Computed values

| compound | symmetry | case | measured | functional | atomic volume [A^3/atom] |
|---|---|---|---|---|---|
| SnGe$_7$Si$_4$ | P3m1 | +1% biaxial strain parallel to (0001) | - | BLYP | 25.6 |
| WRh$_3$ | P6$_3$/mmc | - | volume 14.00 Å³/atom (diffraction) | rSCAN | 14.0 |
| ordered Sc$_{0.5}$Ga$_{0.5}$N | P3m1 | - | - | PET-OMAD-S+D3(BJ) (machine-learned potential) | 12.5 |
| ordered Hf$_{0.25}$Ti$_{0.75}$Si$_2$ | Amm2 | -3% biaxial strain parallel to (100) | - | DFT (PBEsol) | 13.9 |
| VNbCP | R3m | - | - | DFT (LDA) | 12.1 |
| CuGaSe$_2$ | Pmn2$_1$ | +1% biaxial strain parallel to (100) | unstrained CuGaSe2 (I-42d): volume 21.76 Å³/atom (293 K, diffraction) | DFT (LDA) | 21.4 |
| Cd$_2$Zn$_2$S$_3$Se | P3m1 | - | - | DFT (PBEsol) | 22.7 |
| CsLiCrO$_4$ | F$\bar{4}$3m | +3% biaxial strain parallel to (111) | - | PET-MAD-S 1.6 (machine-learned potential) | 19.6 |